C8H10N2O4 (P-1): theory against experiment

Volume. Experiment gives 8.93 Å³/atom (100 K, diffraction). Calculations give 8.5 Å³/atom with r2SCAN+rVV10.